Computed values

We ran r2SCAN on monoclinic Hf$_3$TiO$_8$ (space group C2/m) and found that its lattice constant a is 9.526 Å, its lattice constant b is 6.319 Å, its lattice constant c is 4.787 Å, its density is 8.199 g/cm³, its mean distance to the nearest neighbour is 2.015 Å and its β of the conventional cell is 90.08 °.
When In2Al3As3P2 (space group R3m) (at 1.5 GPa) is calculated with r2SCAN, the lattice constant a is 4.054 Å, the lattice constant c is 49.58 Å, the density is 4.217 g/cm³, the mean distance to the nearest neighbour is 2.422 Å, the shortest distance from Al to its first shell of neighbours is 2.343 Å and the longest distance from Al to its first shell of neighbours is 2.468 Å.
When In2Al2P3Sb (space group Cm) is calculated with HSE06, the lattice constant a is 13.61 Å, the lattice constant b is 4.143 Å, the lattice constant c is 7.174 Å, the density is 4.148 g/cm³, the mean distance to the nearest neighbour is 2.450 Å and the β of the conventional cell is 99.60 °.
We ran r2SCAN on hexagonal LiBeAs (space group P6$_3$mc) and found that its lattice constant a is 3.856 Å, its lattice constant c is 6.236 Å, its density is 3.758 g/cm³ and its mean distance to the nearest neighbour is 2.383 Å. In the lab, LiBeAs (ZrSiS type, P4/nmm) shows a density of 3.41 g/cm³ (single crystal).
We ran r²SCAN+D3(BJ) on monoclinic Hg$_2$Te$_2$Se$_3$S (space group Cm) (-1.5% (001) biaxial strain) and found that its lattice constant a is 14.06 Å, its lattice constant b is 3.887 Å, its lattice constant c is 7.854 Å, its density is 7.311 g/cm³, its mean distance to the nearest neighbour is 2.549 Å and its shortest distance from Se to its first shell of neighbours is 2.516 Å.
We ran r2SCAN on rhombohedral AlB (space group R3m) and found that its lattice constant a is 2.997 Å, its lattice constant c is 17.12 Å, its density is 2.827 g/cm³ and its mean distance to the nearest neighbour is 1.956 Å.
When Gadox (gadolinium oxysulphide) is calculated with PBEsol, the lattice constant a is 3.818 Å, the lattice constant c is 6.595 Å, the density is 7.551 g/cm³, the mean distance to the nearest neighbour is 2.402 Å and the mean distance from S to its 6 nearest neighbours is 2.879 Å. Experimentally, it has a = 3.851, c = 6.667 Å (hexagonal La2O3 type) and a density of 7.34 g/cm³.
When trigonal BiTeF (space group P3m1) (+0.8% [11$\bar{2}$0] uniaxial strain) is calculated with HSE06+D3, the lattice constant a is 4.169 Å, the lattice constant c is 5.096 Å, the density is 7.662 g/cm³, the mean distance to the nearest neighbour is 2.678 Å, the shortest distance from F to its first shell of neighbours is 2.525 Å and the longest distance from F to its first shell of neighbours is 2.540 Å.
We ran PBEsol on orthorhombic Ra$_2$SrS$_3$ (space group Immm) and found that its lattice constant a is 4.461 Å, its lattice constant b is 6.378 Å, its lattice constant c is 13.51 Å, its density is 5.494 g/cm³, its mean distance to the nearest neighbour is 3.110 Å and its mean distance from S to its 6 nearest neighbours is 3.178 Å.
When orthorhombic carborundum (SiC) (space group Cmmm) (external pressure of 2 GPa) is calculated with r²SCAN+D3(BJ), the lattice constant a is 3.742 Å, the lattice constant b is 9.609 Å, the lattice constant c is 3.129 Å, the density is 2.367 g/cm³, the mean distance to the nearest neighbour is 1.616 Å and the shortest distance from C to its first shell of neighbours is 1.368 Å. Experimentally, SiC (phase not stated) at ambient pressure has a density of 3.22 g/cm³ (whisker).
When orthorhombic Y$_2$HfTi$_3$Ir$_4$ (space group C222) (+1.6% [100] uniaxial strain) is calculated with r2SCAN, the lattice constant a is 6.153 Å, the lattice constant b is 10.71 Å, the lattice constant c is 6.046 Å, the density is 10.57 g/cm³, the mean distance to the nearest neighbour is 2.683 Å and the shortest distance from Hf to its first shell of neighbours is 2.618 Å.
When rhombohedral In$_2$Ga$_5$P$_3$Sb$_4$ (space group R3m) is calculated with r2SCAN, the lattice constant a is 4.226 Å, the lattice constant c is 72.42 Å, the density is 5.152 g/cm³ and the mean distance to the nearest neighbour is 2.533 Å.
When rhombohedral GaAlSb$_2$ (space group R3m) is calculated with r2SCAN, the lattice constant a is 4.357 Å, the lattice constant c is 21.33 Å, the density is 4.834 g/cm³, the mean distance to the nearest neighbour is 2.664 Å, the shortest distance from Ga to its first shell of neighbours is 2.660 Å and the longest distance from Ga to its first shell of neighbours is 2.666 Å.
We ran PBEsol on monoclinic Ga$_3$AlN$_2$As$_2$ (space group Cm) and found that its lattice constant a is 13.50 Å, its lattice constant b is 3.537 Å, its lattice constant c is 6.146 Å, its density is 5.261 g/cm³, its mean distance to the nearest neighbour is 2.081 Å and its β of the conventional cell is 117.0 °.
When antiperovskite Ba$_3$SnO is calculated with r2SCAN, the lattice constant a is 5.469 Å, the density is 5.550 g/cm³, the mean distance to the nearest neighbour is 2.961 Å and the mean distance from Sn to its 12 nearest neighbours is 3.867 Å. In experiments on Ba3SnO (Pm-3m), a = 5.448 Å (antiperovskite).
When tetragonal YSc$_2$InN$_4$ (space group I4/mmm) (-1% [110] uniaxial strain) is calculated with r2SCAN, the lattice constant a is 4.653 Å, the lattice constant c is 9.296 Å, the density is 5.770 g/cm³, the mean distance to the nearest neighbour is 2.322 Å, the shortest distance from Sc to its first shell of neighbours is 2.324 Å and the longest distance from Sc to its first shell of neighbours is 2.327 Å.
When tetragonal LuPd$_2$Si$_2$ (space group I4/mmm) is calculated with r2SCAN, the lattice constant a is 4.071 Å, the lattice constant c is 9.958 Å, the density is 8.936 g/cm³ and the mean distance to the nearest neighbour is 2.509 Å.
When monoclinic Sc$_5$Nb$_2$O$_{12}$ (space group C2/m) is calculated with r2SCAN, the lattice constant a is 11.64 Å, the lattice constant b is 5.620 Å, the lattice constant c is 7.037 Å, the density is 4.553 g/cm³, the mean distance to the nearest neighbour is 2.045 Å and the β of the conventional cell is 107.3 °.
When orthorhombic Ga$_2$PSb (space group Pmn2$_1$) is calculated with r2SCAN, the lattice constant a is 4.080 Å, the lattice constant b is 7.085 Å, the lattice constant c is 6.701 Å, the density is 5.009 g/cm³ and the mean distance to the nearest neighbour is 2.430 Å.
We ran r2SCAN on rhombohedral YZr$_3$Al$_8$ (space group R3m) and found that its lattice constant a is 5.361 Å, its lattice constant c is 26.33 Å, its density is 4.397 g/cm³ and its mean distance to the nearest neighbour is 2.815 Å.
We ran r²SCAN+D3(BJ) on triclinic NbSe$_2$Br$_2$ (space group P$\bar{1}$) and found that its lattice constant a is 6.683 Å, its lattice constant b is 6.735 Å, its lattice constant c is 7.416 Å, its density is 5.229 g/cm³ and its mean distance to the nearest neighbour is 2.540 Å. Experiment gives NbSe2Br2 (P-1) a = 6.66, b = 6.72 Å (on the paper's own axes).
We ran r2SCAN on rhombohedral AuSn$_2$ (space group R$\bar{3}$m) and found that its lattice constant a is 4.657 Å, its lattice constant c is 12.13 Å, its density is 9.503 g/cm³ and its mean distance to the nearest neighbour is 2.896 Å. As measured, AuSn2 (ε, orthorhombic, Pbca) has a density of 10.07 g/cm³.
When monoclinic Ag$_2$SnPbBr$_6$ (space group Cm) (+1% (001) biaxial strain) is calculated with r2SCAN, the lattice constant a is 12.16 Å, the lattice constant b is 8.986 Å, the lattice constant c is 7.847 Å, the density is 4.560 g/cm³, the mean distance to the nearest neighbour is 2.741 Å and the shortest distance from Br to its first shell of neighbours is 2.639 Å.
When MoPd5 (space group P-62m) is calculated with r2SCAN, the lattice constant a is 4.801 Å, the lattice constant c is 4.460 Å, the density is 11.71 g/cm³ and the mean distance to the nearest neighbour is 2.735 Å.